Q: What does HSE06 give for gamma-Ni2O4Si (-1.5% uniaxial strain along [111])?
A: The largest single-site spin moment (m_max) is 1.712 μB, the E_strain is 1.921 meV/atom and the σ_uniaxial (tensile > 0) is -4.234 GPa.
Experiment gives unstrained Ni2O4Si (Pnma) an ordered moment of 2.03 μB (for Ni, 2 K, neutron powder diffraction).

Task: estimate the HSE06 result for Mg2O8V3 (C2/m).
Answer: largest single-site spin moment (m_max) 0.982 μB

Q: What does PBEsol+SOC give for Ca3CoO (Pm-3m) (spins parallel)?
A: The largest single-site spin moment (m_max) is 1.330 μB and the maximum absolute m_orb over all atomic sites is 0.169 μB.

Task: estimate the rMS-RPBEl result for CrZn (P4/nmm) (spins parallel).
Answer: largest single-site spin moment (m_max) 0.000 μB

Q: What does HSE06 give for CuMnNaSeTe (P3m1)?
A: The largest single-site spin moment (m_max) is 4.427 μB.

Task: estimate the TASK result for CsGd4Rb3Te8 (R-3m).
Answer: largest single-site spin moment (m_max) 6.786 μB

Q: What does HLE17 give for As4BaFe2O14 (C2/c) (remark: not the ground state)?
A: The largest single-site spin moment (m_max) is 4.092 μB.

Task: estimate the HSE06 result for SrOsFeO6 (P-31m) (remark: not the ground state).
Answer: largest single-site spin moment (m_max) 2.766 μB

Q: What does PBEsol give for Mn2Pb2STe3 (C2/m) (on the lattice of Pb2Cd2STe3)?
A: The largest single-site spin moment (m_max) is 4.217 μB.

Task: estimate the PBEsol result for Cr2N4NbTi (Cm) (remark: doubtful: the cell's symmetry or starting geometry may have kept it from a lower structure).
Answer: largest single-site spin moment (m_max) 2.058 μB

Q: What does SCAN0 give for F6KMnV (P312) (-3% biaxial strain in the (0001) plane)?
A: The largest single-site spin moment (m_max) is 4.657 μB.

Task: estimate the r2SCAN result for CoGa2O6Sr2 (C2/m).
Answer: largest single-site spin moment (m_max) 2.682 μB

Task: estimate the HSE06 result for F6MgRh (P-3).
Answer: largest single-site spin moment (m_max) 0.738 μB

Task: estimate the Hartree-Fock result for Cd3MnTe4 (R3m) (spins alternating (10-10) planes).
Answer: largest single-site spin moment (m_max) 4.741 μB

Q: What does r2SCAN give for ScTiTa2O8 (P2) (on the lattice of LuScTa2O8)?
A: The largest single-site spin moment (m_max) is 0.858 μB.

Task: estimate the TM result for CrSbZr (Pnma).
Answer: largest single-site spin moment (m_max) 3.016 μB

Q: What does LDA+U give for Cl5MnSc (C2/c) (spins parallel) (remark: doubtful: it relaxed to a cell whose proportions differ from the given one's by over 8%)?
A: The largest single-site spin moment (m_max) is 4.515 μB.

Task: estimate the HSE06 result for Ca2MgO6Rh (R-3) (-1.2% biaxial strain in the (0001) plane) (remark: not the ground state).
Answer: largest single-site spin moment (m_max) 1.589 μB

Task: estimate the r2SCAN result for CrO4V (C2/m) (remark: doubtful).
Answer: largest single-site spin moment (m_max) 2.402 μB
Experiment gives CrO4V (Cmcm) an ordered moment of 2.1 μB (for Cr, 4.2 K).

Q: What does PBEsol give for BaFe2O6Sr (P4/mmm) (spins parallel)?
A: The largest single-site spin moment (m_max) is 2.728 μB, the average DOS within approximately ±0.4 eV of the Fermi level is 0.245 states/eV per atom and the spin polarization ratio near the Fermi energy is -28.25 %.

Q: What does AM05 give for Ca2N2Ni (I4/mmm) (+3.6% shear strain between [001] and [110])?
A: The largest single-site spin moment (m_max) is 0.935 μB.

Q: What does HSE06 give for F4Ir (Fdd2) (+1% biaxial strain in the (100) plane, other dimensions held)?
A: The largest single-site spin moment (m_max) is 0.738 μB.

Task: estimate the rev-vdW-DF2 result for CuAs2O6 (P-1) (-0.8% uniaxial strain along [010]).
Answer: largest single-site spin moment (m_max) 0.567 μB, E_strain 0.456 meV/atom and σ_uniaxial (tensile > 0) -1.055 GPa

Task: estimate the PBEsol result for LaMn2NSi (Cmcm) (-0.75% uniaxial strain along [100]).
Answer: largest single-site spin moment (m_max) 1.915 μB

Task: estimate the v2-sregTM result for Ba4O8RuTi (Cmmm) (-1.5% uniaxial strain along [010], other dimensions held).
Answer: largest single-site spin moment (m_max) 1.340 μB

Task: estimate the PBEsol+SOC result for BNi4 (R-3m).
Answer: largest single-site spin moment (m_max) 0.362 μB and maximum absolute m_orb over all atomic sites 0.056 μB

Task: estimate the vdW-DF-cx result for TiVPtS6 (Cm).
Answer: largest single-site spin moment (m_max) 1.027 μB

Q: What does vdW-DF-cx+U give for CoO3Zr (R-3)?
A: The largest single-site spin moment (m_max) is 2.785 μB.

Task: estimate the HSE06 result for F6Li2Mo (P312) (-1% biaxial strain in the (0001) plane).
Answer: largest single-site spin moment (m_max) 1.725 μB

Q: What does HSE06 give for Ni2O8Ti3 (C2/m)?
A: The largest single-site spin moment (m_max) is 1.725 μB.

Task: estimate the OFR2 result for Cl5MoORb2 (I4mm) (+1% biaxial strain in the (110) plane).
Answer: largest single-site spin moment (m_max) 0.831 μB

Task: estimate the HSE12s result for Cl6InMgV (P312).
Answer: largest single-site spin moment (m_max) 2.430 μB